- BiKS$_2$ (#164): hybrid DFT (HSE06) V/N 27.5 Å^3/atom [experiment: BiKS2 (R-3m): volume 27.18 Å³/atom (293 K, diffraction)]
- Au$_3$Cu$_8$ (#12): DFT (r2SCAN) V/N 13.2 Å^3/atom